Calculated properties

[PET-OMAD-S (machine-learned potential)] IrO2 (P42/mnm), at 3 GPa: average volume per atom = 10 Å^3/atom; vs measured: IrO2 (P42/mnm) at ambient pressure: volume 10.68 Å³/atom (diffraction)
[MEAM (force field)] hexagonal close-packed Y, (0001) plane strained biaxially by +1.5%, remaining dimensions unchanged: strain energy = 4.805 meV per atom, average in-plane stress (tensile positive) = 1.498 GPa
[rSCAN] L12 TaRh3 (Pm-3m): theoretical bandgap energy = 0.0 eV
[MACE-MPA-0 (machine-learned potential)] TiMoN (R3m): formation energy = -0.8 eV/atom